In the lab, Pt3Mn (Pm-3m) shows a saturation moment per atom of 1.01 μB. Calculations on L12 Pt3Mn (Pm-3m) (magnetic configuration: parallel) with r²SCAN yield a net magnetic moment μ of 1.22 μB per atom.
Calculations on cubic Ir3Fe (Pm-3m) (under uniaxial strain of +1.5% in the [110] direction) with OFR2 yield a net magnetic moment μ of 0.00 μB per atom.
With HSE, we obtain for tetragonal YbH4As2 (I41/amd) (remark: 4f levels left out) a theoretical electronic band gap of 2.72 eV.
Calculations on BaCu2SnGe (I4mm) with r2SCAN+SOC yield a density of states N(E) averaged over approximately EF ± 0.2 eV of 0.377 states/eV per atom.